HSE06 gives rozenite (FeSO4·4H2O) a calculated band gap of 4.36 eV. HSE06 predicts that SrSiF6 (strontium silicofluoride) (Fm-3m) has a calculated band gap of 9.31 eV. HSE06 gives Mg30MnO32Y (P4/mmm) a calculated band gap of 0.00 eV. HSE06 gives LiVHP2O7 (P-1) a calculated band gap of 3.99 eV. HSE06 gives Ge2Sb2Te5 (GST225) (Cm) a calculated band gap of 0.00 eV. As measured, Ge2Sb2Te5 (hexagonal) has an optical gap of 0.5 eV (indirect, r = 2, approximate, Tauc plot). HSE06 predicts that Ti2PdGe2 (C2/m) has a calculated band gap of 0.00 eV. HSE06 gives SiC6N4H8F6 (Cmmm) a calculated band gap of 4.52 eV. r²SCAN predicts that F6RhYb (Fm-3m) has a calculated band gap of 0.25 eV. HSE06 predicts that CsKAuSb (P21/m) has a calculated band gap of 1.18 eV. HSE06 gives CdCoLa2O6 (R-3) a calculated band gap of 2.77 eV. HSE06 gives CrVO4 (P21) a calculated band gap of 2.01 eV. In experiments on CrVO4 (orthorhombic CrVO4-type (phase III), Cmcm), the band gap is 2.62 eV (powder, 300 K, optical absorption). HSE06 predicts that O2Pa2S2Se (R-3m) has a calculated band gap of 1.49 eV. r²SCAN+rVV10 gives C16H14N4 (P-1) a calculated band gap of 2.61 eV. HSE06 gives alpha-PbO2-type magnesium difluoride a calculated band gap of 9.66 eV. Experimentally, MgF2 (P42/mnm) has a band gap of 12.2 eV. r²SCAN gives cubic double perovskite Sr2MgTeO6 (Fm-3m) a calculated band gap of 3.44 eV. HSE06 gives C16H26Cu2N4O12 (P-1) a calculated band gap of 3.58 eV.